Computed values

## Y3TiO6 [P-62m]
HSEsol results
net magnetic moment μ: 0.1 μB/atom

## BiFe2LaO6 [R3], (0001) biaxial strain, ε = +2%
SevenNet-0 (machine-learned potential) results
volume per atom: 13 Å^3/atom

## GeO4Zr [P2/c]
PBE results
D_calc: 4.963 g/cc
average nearest-neighbor distance: 1.932 Å
lattice parameter a: 5.477 Å
lattice parameter b: 5.502 Å
c-axis lattice parameter: 5.734 Å
lattice angle β of the conventional cell: 118.1 °

## Cd4Se3Te [P3m1]
LDA results
remark: without LO-TO splitting
top zone-centre optical mode: 201 cm⁻¹

## CoFe3Mn3 [Cm], (100) biaxial strain, ε = -0.5%
PBEsol results
remark: doubtful
lattice parameter a: 7.693 Å
lattice parameter b: 3.418 Å
c-axis lattice parameter: 5.367 Å
D_calc: 9.294 g/cc
average nearest-neighbor distance: 2.394 Å
shortest Mn–neighbor distance in the first coordination shell: 2.385 Å

## HfN8Si4Zr [Pm]
GFN1-xTB (tight binding) results
volume per atom: 13 Å^3/atom

## As5PV6 [P-62m], at 1.5 GPa
SevenNet-0 (machine-learned potential) results
volume per atom: 15 Å^3/atom

## AlInGa2O6 [R3]
PBEsol results
computed smallest valence-to-conduction band gap at the same k-point: 2.840 eV

## ReV2WZr2 [C2/m], shear strain of +3% between the [010] and [100] directions
PET-OMAD-S (machine-learned potential) results
E_strained − E_unstrained: 2.189 meV per atom
shear stress σs: 1.445 GPa

## As2Co2La [I4/mmm]
PBE results
net magnetic moment μ: 0.3 μB/atom
experiment: net moment 0.176 μB/atom (with 1.98 Co atoms per formula unit, at 10 K, from the magnetisation in a field, on a polycrystal)

## Ca3FeInO6 [R-3c]
PBE+U results
ΔEf: -2.6 eV per atom

## BiCdCl3Mg2 [P4/mmm]
PET-OMAD-S (machine-learned potential) results
frequency of the lowest Γ-point optical mode (negative values denote imaginary frequencies): -139.7 cm⁻¹

## CGe3Ru4 [R3]
PET-MAD-S 1.6+D3(BJ) (machine-learned potential) results
K0: 190 GPa

## Al3In2PSb4 [R3m]
PBE results
volume per atom: 31 Å^3/atom

## Cu3Fe3SSe5 [P3m1], (0001) biaxial strain, ε = +2%
rev-vdW-DF2 results
volume per atom: 20 Å^3/atom

## CdMg2S4Zn [R-3m]
PBEsol results
remark: doubtful
hole eff. mass (directional harmonic avg.): 1.048 m_e

## SnSi3 [P3m1], +1.5% shear strain between [11-20] and [0001]
PET-OMAD-S (machine-learned potential) results
E_strained − E_unstrained: 0.505 meV per atom
shear stress σs: 0.454 GPa

## rock-salt BrTl, lattice parameters set to TlI values
PBEsol results
average electronic part of the relative permittivity: 4.525
polarization-averaged long-wavelength refractive index: 2.127
extraordinary minus ordinary refractive index: 0.000
experiment: unstrained BrTl (CsCl type, Pm-3m): refractive index 2.384 (at 650 nm); unstrained BrTl (Pm-3m): electronic permittivity 5.4 (square of refractive index)

## CaGe2O5 [P-1]
r2SCAN results
effective mass of electrons: 0.35 m_e

## Co3Ru [R-3m], (0001) biaxial strain, ε = -3%
rSCAN results
DOS within ~0.2 eV of EF: 1.074 states/eV per atom
Fermi velocity averaged over the Fermi surface: 3.479 10⁵ m/s
spin polarization P close to the Fermi level: -28.46 %
maximum spin magnetic moment on a single atom: 1.857 μB

## BaCd2S3 [Cmmm]
PET-MAD-S 1.6 (machine-learned potential) results
remark: without LO-TO splitting
top zone-centre optical mode: 286 cm⁻¹

## InGaSb2 [Cm], Cm order with 54% unlike pairs
LDA results
frequency of the highest optical mode at Γ in the computed cell: 217.4 cm⁻¹

## orthorhombic H2NNa, [001] axis strained by +4.5%, remaining dimensions unchanged
PBEsol+D3(BJ) results
computed E_gap: 1.9 eV

## C2Mn13Y3 [P6/mmm]
PBE results
lattice parameter a: 5.148 Å
c-axis lattice parameter: 10.55 Å

## Te [Pm-3m], (001) biaxial strain, ε = -1.2%
PBE results
Fermi velocity averaged over the Fermi surface: 15.49 10⁵ m/s
average in-plane stress (tensile positive): -1.512 GPa

## In8P3As5 [Pm], Pm order with 54% unlike pairs
MACE-MPA-0 (machine-learned potential) results
configurational energy relative to the ordered Pm structure containing 46% unlike pairs: -2.538 meV per atom

## As5Ga4In2Sb [P3m1], +1% uniaxial deformation along [11-20]
PBE results
E_strained − E_unstrained: 0.684 meV per atom
uniaxial stress (tension positive): 0.789 GPa

## S2Se2SnTa [P-6m2]
PBE+D3(BJ) results
DOS within ~0.2 eV of EF: 0.414 states/eV per atom

## TiTaNbCo9 [P4mm]
MACE-MPA-0 (machine-learned potential) results
volume per atom: 12 Å^3/atom

## CuO2 [Cmcm], at 5 GPa
PBE+D3(BJ) results
DOS within ~0.2 eV of EF: 0.937 states/eV per atom

## IrRu3 [Cmmm], at 4 GPa
vdW-DF-cx results
DOS within ~0.2 eV of EF: 1.541 states/eV per atom
Fermi velocity averaged over the Fermi surface: 4.054 10⁵ m/s
spin polarization P close to the Fermi level: -5.09 %
maximum spin magnetic moment on a single atom: 0.587 μB

## SnGeSi [Pmm2], +1.5% uniaxial strain along [001]
PBE results
DOS within ~0.4 eV of EF: 0.096 states/eV per atom